Task: estimate the DFT (r2SCAN) result for B1 CaTe.
Answer: cell volume per atom 32.6 Å³ per atom
As measured, CaTe (Fm-3m) has a volume of 31.93 Å³/atom (diffraction).